{"compound": "monoclinic NbO5Ta (010)", "space_group": "P21/m, no. 11", "system": "d_slab = 9.6 Å", "method": "HSE06@PBE", "VBM depth below vacuum [eV]": 7.4}
{"compound": "InSSbTe2", "system": "2D sheet", "method": "PBEsol+D3", "remark": "doubtful", "VBM depth below vacuum [eV]": 5.6}
{"compound": "tetragonal Cd2S3Zn (100)", "space_group": "I-4m2, no. 119", "system": "d_slab = 8.1 Å", "method": "r2SCAN+D3(BJ)", "VBM depth below vacuum [eV]": 6.2}
{"compound": "GeTe", "system": "(11-20) film, about 10 Å thick", "method": "RPBE", "VBM depth below vacuum [eV]": 4.6}
{"compound": "α-Ga2O3", "space_group": "R-3c", "system": "(0001) surface, 9.0 Å film", "method": "HSE06@PBE", "VBM depth below vacuum [eV]": 8.0}
{"compound": "monoclinic BiSb3SeTe5", "space_group": "Cm, no. 8", "system": "2D sheet, layer number N = 1", "method": "r2SCAN+rVV10", "VBM depth below vacuum [eV]": 5.1}
{"compound": "wurtzite GaP", "space_group": "P63mc", "system": "(10-10) surface, 13.4 Å film", "observed": "GaP (F-43m): ionisation energy = 6.01 eV", "method": "LDA", "VBM depth below vacuum [eV]": 5.4}
{"compound": "hexagonal O2W", "space_group": "P63/mmc, no. 194", "system": "2D sheet, layer number N = 1", "method": "GGA-PBE", "VBM depth below vacuum [eV]": 6.5}
{"compound": "trigonal Ga2PSb (11-20)", "space_group": "P3m1, no. 156", "system": "d_slab = 4.1 Å", "method": "GGA-PBE", "VBM depth below vacuum [eV]": 5.3}
{"compound": "orthorhombic AlO4Ta (010)", "space_group": "Pbcn, no. 60", "system": "d_slab = 17.1 Å", "method": "GGA-PBEsol", "VBM depth below vacuum [eV]": 7.0}
{"compound": "trigonal Al4Bi2PSb (11-20)", "space_group": "P3m1, no. 156", "system": "d_slab = 4.3 Å", "method": "r²SCAN", "VBM depth below vacuum [eV]": 5.4}
{"compound": "AlInN2", "space_group": "R3m", "system": "(11-20) surface, 6.6 Å film", "method": "GGA-PBEsol", "VBM depth below vacuum [eV]": 5.3}
{"compound": "monoclinic AsIr2S2Sb (001)", "space_group": "P21, no. 4", "system": "d_slab = 17.7 Å", "method": "r²SCAN", "VBM depth below vacuum [eV]": 5.1}
{"compound": "orthorhombic O4SiSn (010)", "space_group": "Cmmm, no. 65", "system": "d_slab = 12.9 Å", "method": "LDA", "VBM depth below vacuum [eV]": 7.6}
{"compound": "monoclinic O4TaY (001)", "space_group": "P21, no. 4", "system": "d_slab = 15.9 Å", "method": "GGA-PBEsol", "VBM depth below vacuum [eV]": 3.6}
{"compound": "wurtzite MgTe (11-20)", "system": "d_slab = 11.4 Å", "method": "GGA-PBEsol", "VBM depth below vacuum [eV]": 5.9}
{"compound": "β-CdH2O2", "system": "2D sheet, 2-layer", "method": "r²SCAN", "VBM depth below vacuum [eV]": 4.6}
{"compound": "tetragonal Mg5S4Te (100)", "space_group": "I-4m2, no. 119", "system": "d_slab = 4.1 Å", "method": "LDA", "VBM depth below vacuum [eV]": 4.6}
{"compound": "Al2NP", "space_group": "R3m", "system": "(11-20) surface, 5.2 Å film", "method": "GGA-PBEsol", "VBM depth below vacuum [eV]": 5.2}
{"compound": "β-Ge3N4 (0001)", "space_group": "P63/m, no. 176", "system": "d_slab = 6.2 Å", "method": "GGA-PBE", "VBM depth below vacuum [eV]": 6.2}
{"compound": "ScBiSSeTe", "system": "sheet", "method": "HSE", "remark": "doubtful", "VBM depth below vacuum [eV]": 5.9}
{"compound": "rutile O2Sn (001)", "system": "d_slab = 8.0 Å", "observed": "O2Sn (rutile, P42/mnm): ionisation energy = 8.5 eV", "method": "GGA-PBEsol", "VBM depth below vacuum [eV]": 6.5}
{"compound": "rhombohedral BiScSe2Te", "space_group": "R3m, no. 160", "system": "2D sheet, layer number N = 1", "method": "optB88-vdW", "remark": "doubtful", "VBM depth below vacuum [eV]": 6.0}
{"compound": "trigonal SeTeW", "space_group": "P-3m1, no. 164", "system": "2D sheet, 2-layer", "method": "HSE06@PBE", "VBM depth below vacuum [eV]": 5.4}